At the r²SCAN+rVV10 level, Mg3In2Ge3Te9 [P3m1] shows an energy of formation of -0.40 eV/atom.
At the HSE06+D3 level, Cs<sub>6</sub>As<sub>2</sub>Se<sub>7</sub> [P2<sub>1</sub>/m] shows a calculated band gap of 2.03 eV.
According to r2SCAN meta-GGA, ZnPtPd<sub>4</sub>I [P4/mmm] has a volume of 17.5 Å³/atom.
According to r²SCAN+U+rVV10, the (001) surface of Cu3O4 [C2/c] has an ionization energy of 6.78 eV.
According to r2SCAN meta-GGA, the (001) surface plane of Ru<sub>4</sub>SrBaAs<sub>4</sub> [P4/mmm] has an ionization energy of 1.32 eV.
At the HSE06 hybrid DFT level, CuGe<sub>2</sub>N<sub>3</sub> [Cmc2<sub>1</sub>] shows a calculated band gap of 1.44 eV.
According to the study of a defect (r²SCAN, against HSE06's band edges), interstitial Ag in scheelite HfGeO<sub>4</sub> has a defect's formation energy in mid-gap, under the growth that favours it of 6.58 eV and a mid-gap cost of interstitial Ag from its element of 6.58 eV.
At the r2SCAN meta-GGA level, Mg2FeMoN4 [Pc] shows an energy of formation of -0.69 eV/atom.
At the HSE06 hybrid DFT level, In<sub>5</sub>Zn<sub>2</sub>Rh<sub>5</sub> [Pmn2<sub>1</sub>] shows a calculated band gap of 0.00 eV.
At the HSE06+D3 level, HgZn2(SH)S2Cl [P21/m] shows an energy of formation of -0.69 eV/atom.
At the r2SCAN meta-GGA level, Dy<sub>2</sub>O<sub>2</sub>CN<sub>2</sub> [P-3m1] shows a bulk modulus of 135 GPa.
According to r2SCAN meta-GGA, the (100) surface plane of CdCs<sub>30</sub>Ge<sub>32</sub> [P2] (remark: perhaps lowered by a distortion) has a surface energy of 0.21 J/m2.
According to r²SCAN, harmonic, BiNbO4 [C2/c] has a lowest optical phonon at Γ (negative if imaginary) by r2SCAN of 68 cm⁻¹, a highest phonon at Γ without the LO shift by r2SCAN of 759 cm⁻¹, a lowest phonon among the waves that double the cell (negative if imaginary) by r2SCAN of 40 cm⁻¹, a most imaginary phonon (negative, or 0 if there is none) by r2SCAN of 0 cm⁻¹, a top of the phonon spectrum by r2SCAN of 791 cm⁻¹ and a mean phonon frequency by r2SCAN of 321 cm⁻¹. Experimentally, BiNbO4 (Pnna) has a highest zone-centre phonon of 894 cm⁻¹ (powder, Raman scattering at room temperature).
At the r²SCAN+rVV10 level, Cs<sub>9</sub>Rb<sub>10</sub>InN<sub>60</sub> [P1] shows a shear modulus of 8 GPa and a Young's modulus of 20 GPa.
According to r2SCAN meta-GGA, the (101) surface plane of Ga<sub>6</sub>PtLa [P4/mmm] has a work function of 3.65 eV.
According to r2SCAN meta-GGA, the (001) surface plane of FeOCl-type TiOCl [Pmmn] has a surface energy of 0.03 J/m2.
At the r²SCAN+U level, Nb<sub>7</sub>Cu<sub>3</sub>O<sub>19</sub> [R-3c] shows a density of 5.56 g/cm³ and an energy above competing phases of 29 meV/atom.
At the r2SCAN meta-GGA level, the neutral Zn vacancy in ZnAuSc<sub>2</sub> [Fm-3m] (Zn-rich) shows a defect formation energy of 1.12 eV.
At the r2SCAN meta-GGA level, Bi<sub>2</sub>Sr<sub>4</sub>O [P2<sub>1</sub>/c] shows a net moment of 0.00 μB/atom.
At the r²SCAN+rVV10 level, AgMg<sub>3</sub>PdVO<sub>12</sub>P<sub>2</sub> [C2/c] shows a bulk modulus of 125 GPa.
According to derived from HSE06, and from the study of a defect (r²SCAN, against HSE06's band edges), interstitial H in Mg4Zn3O7 [P63] has a formation energy of H⁺ at hydrogen's donor level of 2.46 eV.
At the r2SCAN meta-GGA level, Al<sub>8</sub>ZnPd<sub>4</sub>Ni<sub>6</sub>Hf [I-4] shows an energy of formation of -0.66 eV/atom.
According to r2SCAN meta-GGA, the (0001) surface plane of Al<sub>8</sub>La<sub>3</sub>C<sub>8</sub> [P-3m1] has a work function of 2.26 eV.
At the r²SCAN+rVV10 level, Na<sub>7</sub>O<sub>4</sub>H [P4/nmm] shows an energy of formation of -1.38 eV/atom.